1. HfNb$_{3}$S$_{6}$Te$_{2}$ [P3m1]: r2SCAN+D3(BJ) (remark: without LO-TO splitting) highest-frequency Γ mode without LO–TO splitting 386 1/cm
2. Sr2Sc3InO8 [Cm]: r2SCAN ε(0) 20
3. AlBN$_{2}$ [Pm], +3.6% biaxial strain parallel to (100), zero out-of-plane strain: DD-PBE0 calculated minimum direct band gap 4.920 eV
4. Mg$_{6}$GeO$_{8}$ [Fm-3m]: LDA (remark: doubtful: it includes the strain energy of another functional's geometry) formation enthalpy -2.9 eV per atom
5. CsLiS [P-6m2]: LDA (remark: doubtful) directionally averaged hole effective mass (harmonic mean) 0.924 mₑ
6. ordered Na$_{1.5}$Rb$_{0.5}$AgBi [Pm]: WC calculated band gap 0.3 eV
7. In$_{5}$GaP$_{6}$ [P-4m2]: B3PW91 calculated minimum direct band gap 1.795 eV
8. Ta2Nb4MoW5 [Cm]: r2SCAN formation enthalpy -0.1 eV per atom
9. KAgO [P4/nmm]: r2SCAN V/N 17 Å³ per atom; vs experimental value: KAgO (I-4m2): volume 22.34 Å³/atom (diffraction)
10. Pb$_{2}$HgSn$_{2}$S$_{5}$ [R-3m]: PBEsol formation enthalpy -0.4 eV per atom
11. AuCu [Pm-3m]: EAM (force field) V/N 14 Å³ per atom; vs experimental value: AuCu (P4/mmm): volume 14.39 Å³/atom (diffraction)
12. 1T-HfSe$_{2}$, (0001)-plane biaxial strain: -2.4%: rVV10 (remark: doubtful: the gap is so narrow that the bands may be crossed or inverted) calculated minimum direct band gap 1.212 eV; vs experimental value: unstrained HfSe2 (1T, P-3m1): smallest direct gap 2.02 eV (reflectivity)
13. C$_{6}$N$_{4}$ [P2$_{1}$/c], at a pressure of 2 GPa: HSEsol calculated minimum direct band gap 2.771 eV
14. Y$_{3}$In [P4/mmm]: PBEsol (remark: doubtful) (ρλ)_c 13.96 10⁻¹⁶ Ω m²
15. CaAuAs [P-6m2]: PBEsol average DOS within approximately ±0.2 eV of the Fermi level 0.294 states/eV per atom, average Fermi velocity 4.639 10⁵ m/s, polycrystalline shear modulus in the Voigt-Reuss-Hill approximation 27.57 GPa, E$_{Hill}$ 72.92 GPa, C11 152.6 GPa, C12 96.48 GPa
16. HfTi$_{2}$AlB [P4/mmm]: LDA average DOS within approximately ±0.2 eV of the Fermi level 0.579 states/eV per atom